Computed values

| Crystal | Space group | System | experimental value | Theory | Remark | Result |
|---|---|---|---|---|---|---|
| NaBrF2 | R-3m | -3.6% equibiaxial strain in (0001) | - | GGA-PBEsol | - | optical transition energy (median) 7.890 eV; ΔE vs. the undeformed cell 7.772 meV/atom; average in-plane normal stress (+ tensile, − compressive) -1.711 GPa |
| Mo2Co3Pt2Ni | I-4m2 | - | - | GGA-PBEsol | - | average volume per atom 12.5 Å^3/atom |
| Ta10Si6C | P-31m | - | - | PET-OMat-S (machine-learned potential) | - | K_0 210 GPa |
| V2PdAuS4 | P312 | - | - | PBEsol+DMFT | - | largest screened d-shell local moment in the paramagnetic phase 0.271 Bohr magnetons; max. d-shell μ_inst 1.816 Bohr magnetons; m*/m_band 1.275 |
| beta-CuCNS | P63mc | uniaxial [11-20] strain of -1.5% | CuCNS (rhombohedral beta-CuCNS, R3m): smallest direct gap 3.84 eV (film, UV-vis absorption) | GLLB-SC | - | calculated smallest direct gap 4.080 eV |
| CaMn2N3 | Cmcm | - | - | PET-OMat-S (machine-learned potential) | - | min. optical phonon freq. at Γ (imag. as negative) -117.2 cm-1 |
| CrSiO3 | Pmma | - | - | rev-vdW-DF2 | not the ground state | magnetic moment per atom 0.80 μB per atom |
| VCrMnGe | F-43m | - | - | PBEsol+DMFT | - | largest screened d-shell local moment in the paramagnetic phase 0.726 Bohr magnetons; max. d-shell μ_inst 2.085 Bohr magnetons; m*/m_band 1.718 |
| HfNbCS | P-3m1 | - | - | r²SCAN-L | doubtful: it includes the strain energy of another functional's geometry | formation enthalpy -1.20 eV/atom |
| ThCuSbO | P4/nmm | - | - | GGA-PBEsol | - | power reflection coefficient at 589 nm 48.63 %; refractive index at 589 nm 4.345; extinction coefficient k at 589 nm 2.294; refractive index at 193 nm 1.877; extinction coefficient k at 193 nm 2.088 |
| Sc5Ge3 | P63/mcm | uniaxial [1-100] strain of +1.6% | - | HISS | - | average volume per atom 20.1 Å^3/atom |
| Pd3Sb2 | Ibam | - | - | HSEsol | - | electronic density of states near the Fermi level (within about 0.2 eV) 0.334 states/eV per atom |
| TiGe2O6 | P-31m | - | - | TPSS | - | direction-averaged hole mass m_h (harmonic mean) 1.002 m_e |
| MoCo3B2 | P6/mmm | constrained to the NbCo3B2 lattice | - | GGA-PBEsol | - | largest local magnetic moment (spin contribution) 0.000 Bohr magnetons |
| Pt2CoPdNi4Si4 | Amm2 | +1% biaxial strain in (001), no Poisson relaxation | - | r²SCAN | - | calculated band gap 0.00 eV |
| Sr2UCdO6 | Fm-3m | - | - | GGA-PBEsol | - | formation enthalpy -2.63 eV/atom |
| Sc2In2Sb3F3 | C2 | - | - | r²SCAN | doubtful: two programs disagree under PBEsol | refractive index at 589 nm 3.611 |
| Fe2NiZnN | P4/mmm | - | - | GGA-PBEsol | - | electronic density of states near the Fermi level (within about 0.2 eV) 0.753 states/eV per atom; spin polarization ratio near the Fermi energy -21.17 %; arithmetic mean of the Voigt and Reuss shear moduli 95.20 GPa; Hill Young's modulus E_H 246.1 GPa; C11 379.6 GPa; C12 85.63 GPa |
| W2TiMoS8 | Pmm2 | - | - | r²SCAN+rVV10 | - | formation enthalpy -1.07 eV/atom |
| MnFePd3Ni3 | C2/m | - | - | SevenNet-0 (machine-learned potential) | - | average volume per atom 13.0 Å^3/atom |
| InTe | Fm-3m | - | bulk modulus 69.7 GPa (6-coordinate) | BEEF-vdW | - | K_0 35 GPa |
| Ga3Se2S | P3m1 | - | - | TASK | - | average electron effective mass 0.32 m_e |
| Cs2BaCd2Se4 | C2/m | - | - | r²SCAN | - | average volume per atom 35.9 Å^3/atom |
| Zn2CrS4 | Aem2 | - | - | BEEF-vdW | - | electronic density of states near the Fermi level (within about 0.4 eV) 0.300 states/eV per atom; spin polarization ratio near the Fermi energy 97.59 %; largest local magnetic moment (spin contribution) 2.106 Bohr magnetons |
| CuV2Se6 | C2/m | constrained to the CuNb2Se6 lattice | - | r²SCAN+rVV10 | - | electronic density of states near the Fermi level (within about 0.2 eV) 0.475 states/eV per atom |
| ordered HgMnSe0.5Te1.5 | P3m1 | - | - | r²SCAN | - | crystal density 6.229 g/cm3; average nearest-neighbor distance 2.727 Å; unit-cell parameter a 4.514 Å; unit cell dimension c 14.70 Å; mean bond length between the Mn site and its 4 nearest neighbours 2.753 Å |
| Cs4BeAs2 | R-3m | - | - | HSE06 | - | average volume per atom 43.7 Å^3/atom |
| LaScP2 | R-3m | on the lattice of LaYP2 | - | GGA-PBEsol | - | electronic density of states near the Fermi level (within about 0.2 eV) 0.132 states/eV per atom |
| NaO2Cl | Cmcm | - | - | GGA-PBEsol | without LO-TO splitting | highest Γ-point phonon frequency 804 cm-1 |
| MgV2O6 | P-31m | - | MgV2O6 (C2/m): volume 11.28 Å³/atom (diffraction) | GGA-PBEsol | - | average volume per atom 10.1 Å^3/atom |
| YCo2B2 | I4/mmm | constrained to the YCo2P2 lattice | - | GGA-PBEsol | - | average nearest-neighbor distance 2.241 Å; mean bond length between the B site and its 5 nearest neighbours 2.257 Å |
| Sr3RuO6 | R-3 | - | - | SevenNet-l3i5 (machine-learned potential) | - | min. optical phonon freq. at Γ (imag. as negative) 81.69 cm-1 |